Calculated properties

compound & symmetry & case & theory & remark & result & measured \\
\hline
SrCaLa2Rh & P4/mmm & - & PBEsol & - & average volume per atom 36.1 Å³/atom & - \\
SrH₂CaO₂BrCl & No. 8 & - & MACE-MPA-0 (machine-learned potential) & without LO-TO splitting & highest optical phonon frequency at Γ 3712 cm-1 & - \\
ordered Cd₀.₅Hg₀.₂₅Zn₀.₂₅S & No. 156 & - & HSE06 & - & computed smallest valence-to-conduction band gap at the same k-point 1.667 eV & - \\
CuNa₄KO₂Se & No. 123 & -1.5% [001] uniaxial strain & r2SCAN & - & strain averaged over the two transverse directions 0.317 % & - \\
Ti3Se2S4 & C2/m & at 4 GPa & r2SCAN+D3(BJ) & - & electronic density of states near the Fermi level (within about 0.2 eV) 0.169 states/eV per atom & - \\
CsRbAg2S2 & P4mm & - & PBEsol & - & C13 17.66 GPa; C33 29.69 GPa; C44 10.74 GPa; ν_H 0.279; longitudinal sound velocity v_l (polycrystalline) 2.812 km s⁻¹; transverse elastic wave velocity in the polycrystal 1.556 km s⁻¹ & - \\
BaSr3Mg2As4 & Cm & +1.5% uniaxial strain along [001] & PBEsol & without LO-TO splitting & highest optical phonon frequency at Γ 275 cm-1 & - \\
VTi₃C₂Si₂ & No. 6 & - & r2SCAN+D3(BJ) & - & average volume per atom 12.4 Å³/atom & - \\
AlLiSe₂ & No. 122 & - & evGW0@r2SCAN & - & computed smallest valence-to-conduction band gap at the same k-point 4.631 eV & AlLiSe2 (Pna21): band gap 3.6 eV (powder, optical band gap) \\
L12 Pt₃V & - & -3% [001] uniaxial strain & GAM & - & lowest ω_opt(Γ) (< 0 if imaginary) 121.6 cm-1 & - \\
TiAs & No. 187 & biaxially strained by -3% in the (0001) plane & LDA & - & average volume per atom 16.0 Å³/atom & - \\
Cu3Au-type Ni₃Pt & - & - & r2SCAN+rVV10 & - & total magnetic moment per atom 0.71 μB/atom & saturation moment per atom 0.415 μB (Cu3Au type, 0 K, ordered state) \\
Ac₄N₂Se₂O & No. 8 & - & r2SCAN & - & total (electronic + ionic) dielectric constant 15.1 & - \\
C2I4S2 & P21/c & - & evGW0@r2SCAN & - & computed energy band gap 2.88 eV & - \\
PdNiSn & P4/nmm & - & LDA & - & electronic density of states near the Fermi level (within about 0.2 eV) 0.253 states/eV per atom & - \\
CsNO₃ & No. 155 & - & PBEsol & without LO-TO splitting & highest optical phonon frequency at Γ 1356 cm-1 & - \\